Computed values

rSCAN predicts that wurtzite AlN has an elastic stiffness constant C33 of 389.5 GPa, an elastic stiffness constant C44 of 125.3 GPa, a ν (Hill average) of 0.240, a Vickers hardness HV from an empirical formula of 20.36 GPa, an isotropic aggregate VP of 10.94 km s⁻¹ and a polycrystalline transverse sound velocity of 6.402 km s⁻¹. In experiments on AlN (P63mc), the C33 is 389 GPa, the C44 is 125 GPa, the Poisson's ratio is 0.25 (hexagonal, ceramic), the Knoop hardness is 12 GPa (295 K), the longitudinal speed of sound is 10.92 km/s (single crystal, average of measured single-crystal elastic constants) and the transverse speed of sound is 6.396 km/s (single crystal, average of measured single-crystal elastic constants).
PBE+D3(BJ) gives Al4TeSe2S in P3m1 (on the lattice of Ga4TeSe2S) an elastic stiffness constant C33 of 45.42 GPa, an elastic stiffness constant C44 of 13.03 GPa and a ν (Hill average) of 0.247.
DFT-LDA gives wurtzite InP in P63mc, No. 186 an elastic stiffness constant C33 of 139.1 GPa, an elastic stiffness constant C44 of 27.55 GPa, a ν (Hill average) of 0.298, a Vickers hardness HV from an empirical formula of 5.049 GPa, an isotropic aggregate VP of 4.863 km s⁻¹ and a polycrystalline transverse sound velocity of 2.610 km s⁻¹. In experiments on InP (F-43m), the Poisson's ratio is 0.36, the Vickers hardness is 406 kgf/mm² (single crystal) and the longitudinal speed of sound is 5.13 km/s. In experiments on InP (zincblende, F-43m), the transverse speed of sound is 3.1 km/s (300 K).
GGA-PBE predicts that delafossite AgAlO2 in R-3m, No. 166 has an elastic stiffness constant C33 of 446.5 GPa, an elastic stiffness constant C44 of 17.99 GPa and a ν (Hill average) of 0.328.
RPBE predicts that Li2PbNAs in P4/mmm, No. 123 has an elastic stiffness constant C33 of 103.4 GPa and an elastic stiffness constant C44 of 15.67 GPa.
rVV10 gives CrNbS4 in P-6m2, No. 187 (remark: doubtful) an elastic stiffness constant C33 of 57.83 GPa, an elastic stiffness constant C44 of 7.95 GPa and a ν (Hill average) of 0.290.
PBE+D3(BJ) gives beta-InSe an elastic stiffness constant C33 of 36.38 GPa, an elastic stiffness constant C44 of 8.25 GPa and a ν (Hill average) of 0.278.
DFT-LDA gives 2H delafossite CuGaO2 an elastic stiffness constant C33 of 524.8 GPa, an elastic stiffness constant C44 of 20.47 GPa, a ν (Hill average) of 0.357, an isotropic aggregate VP of 6.184 km s⁻¹, a polycrystalline transverse sound velocity of 2.917 km s⁻¹ and a Debye temperature from elastic constants of 444.0 K.